Computed values

Task: estimate the mBJ result for Cd2TiO4 (space group P4322).
Answer: optical absorption threshold at 10 per micron 4.126 eV, reflectivity at 589 nm 12.29 %, real part of the complex refractive index at 589 nm 2.080, k at 589 nm 0.000, real part of the complex refractive index at 193 nm 2.143 and k at 193 nm 1.215

Q: What does r2SCAN give for AlCu4Pt2 (space group Cm, monoclinic)?
A: The calculated bandgap is 0.00 eV.

Task: estimate the EAM (force field) result for TiW (space group Cmme).
Answer: cell volume per atom 16.7 Å³ per atom

Q: What does HSE06 give for Ga2AgNaSe4 (space group I-4, tetragonal)?
A: The cell volume per atom is 26.0 Å³ per atom.

Q: What does PBEsol give for Cu3Si (space group C2/m)?
A: The density of states within about 0.4 eV of the Fermi energy is 0.307 states/eV per atom.

Task: estimate the MACE-MPA-0 (machine-learned potential) result for the point defect Cd_Ag (next to 8 Ag and 4 Ga) in SnGaAg6 (space group P4/mmm, tetragonal) (1/24 substitution).
Answer: ΔE_sub -0.05 eV

Q: What does vdW-DF2 give for Au2NiSb6 (space group P-31m, trigonal)?
A: The density of states within about 0.2 eV of the Fermi energy is 0.401 states/eV per atom.

Q: What does LDA give for the point defect Sr_Rb in CuK2RbCs2Sb2 (space group R-3m, rhombohedral) (1/4 substitution) (remark: doubtful: the moment doesn't fit the electron count, so bands are partly filled on this k-mesh)?
A: The net spin magnetic moment per cell is 0.750 μB and the maximum local spin moment is 0.259 μB.

Q: What does HISS give for Sr2Pd (space group I4/mcm)?
A: The density of states within about 0.2 eV of the Fermi energy is 0.418 states/eV per atom.

Q: What does PBEsol give for the neutral point defect V_Hf (site 2 of 2) in ordered Hf0.6Ti0.4N (space group I4/mmm, tetragonal) (50-atom host supercell, chemical potentials taken from the elemental phases)?
A: The E_form is 2.70 eV.

Q: What does LDA give for PdIr8 (110) (space group I4/mmm, tetragonal) (11.5 Å thick layer)?
A: The work function is 5.66 eV.

Q: What does r2SCAN give for ZrYHCl (11-20) (space group R3m, rhombohedral) (7.0 Å thick layer)?
A: The electron affinity (EA) is 2.71 eV.

Task: estimate the PBEsol result for TlCs2Cl5 (100) (space group I4mm, tetragonal) (11.6 Å thick layer).
Answer: electron affinity (EA) 4.83 eV

In the lab, Co3Ti (Pm-3m) shows a volume of 11.38 Å³/atom (diffraction).
Task: estimate the PBEsol result for Co3Ti (space group P63/mmc, hexagonal).
Answer: cell volume per atom 11.2 Å³ per atom

Q: What does AM05 give for Zr3Hf3B3N2 (space group Cm, monoclinic) (remark: doubtful: it includes the strain energy of another functional's geometry)?
A: The ΔEf is -0.99 eV/atom.

Task: estimate the r2SCAN result for Zr2MoSi2 (space group P4/mbm).
Answer: ρ_calc 6.491 g/cc, avg. NN distance rNN 2.564 Å, length of lattice vector a 6.713 Å, c 3.799 Å and mean interatomic distance between zirconium and its 6 nearest neighbouring atoms 2.755 Å